According to B3LYP, HgMg₂S₂Se (P3m1) has a theoretical max. energy gap near EF of 1.988 eV and a theoretical ε(lowest unoccupied) − ε(highest occupied) of 1.988 eV.

At the GGA-PBEsol level, Sn substituting for Ga (site 2 of 3) in ordered Ga₁.₅Al₀.₅O₃ (R3) (1/12 substitution) shows a theoretical max. energy gap near EF of 2.767 eV and a theoretical ε(lowest unoccupied) − ε(highest occupied) of 0.000 eV. Measurements on Ga1.5Al0.5O3 (alloy, monoclinic beta, C2/m) find a band gap of 5.15 eV (film, XPS energy loss onset).

According to LDA, a neutral Si-on-C antisite (site 3 of 5) in 15R-SiC (R3m) (40-atom cell) has a theoretical max. energy gap near EF of 0.448 eV and a theoretical ε(lowest unoccupied) − ε(highest occupied) of 0.448 eV. Experimentally, undoped SiC (15R, R3m) has a band gap of 3.0 eV (indirect).

According to GGA-PBEsol, a neutral Zr-on-Ge antisite (site 2 of 2) in HfZrGe2O8 (I-4m2) (36-atom cell) has a theoretical max. energy gap near EF of 4.221 eV and a theoretical ε(lowest unoccupied) − ε(highest occupied) of 4.221 eV.

At the r²SCAN level, Al substituting for Si (site 4 of 13) in ordered Ge₀.₁₈₇₅Si₀.₈₁₂₅ (P1) (1/26 substitution) shows a theoretical max. energy gap near EF of 0.503 eV and a theoretical ε(lowest unoccupied) − ε(highest occupied) of 0.000 eV.

According to GFN1-xTB (tight binding), As substituting for Ge in GeSi₂ (P3̄m1) (1/8 substitution) has a theoretical max. energy gap near EF of 0.368 eV and a theoretical ε(lowest unoccupied) − ε(highest occupied) of 0.000 eV.

At the GGA-PBE level, a neutral Lu vacancy in half-Heusler LuNiSb (F-43m) (24-atom cell) shows a theoretical max. energy gap near EF of 0.246 eV and a theoretical ε(lowest unoccupied) − ε(highest occupied) of 0.000 eV.

According to LDA, Ti₃Sr₂BaO₉ (P3̄m1) has a theoretical max. energy gap near EF of 1.671 eV and a theoretical ε(lowest unoccupied) − ε(highest occupied) of 1.671 eV.